Formula & Symmetry & Case & experiment & Method & Remark & Result \\
\hline
Hf2GeSiO8 & I-4 & - & - & DFT-LDA & doubtful & hole effective mass (harmonic mean over directions) 1.391 m_0 \\
NiAs-type PtSn & P6$_{3}$/mmc & - & volume = 19.78 Å³/atom (diffraction) & GGA-PBE & - & volume per atom 20.9 Å³/atom \\
Ga2AlP3 & I-4m2 & -2.4% biaxial strain in the (001) plane & - & r²SCAN & - & volume per atom 20.0 Å³/atom \\
F$_{5}$FeIn & Cmcm & - & - & PBE+U & - & heat of formation -2.67 eV/atom \\
AsFe$_{3}$O$_{7}$ & R3m & ferromagnetic configuration & - & GGA-PBE & - & net magnetic moment μ 1.36 μB/atom \\
Ba$_{3}$Mn$_{2}$O$_{9}$V & R$\bar{3}$m & - & - & PBE+U & - & a-axis length 5.786 Å; c 21.48 Å \\
Al$_{3}$GaO$_{6}$ & R3 & - & Al3GaO6 (alloy, R-3c): band gap = 7.88 eV (film, XPS energy-loss onset) & DFT-LDA & - & calculated band gap 4.67 eV \\
BiFe$_{2}$O$_{6}$Ti & R3 & ε_[0001] = -1.6%, uniaxial & - & PBE+U & - & net magnetic moment μ 0.10 μB/atom \\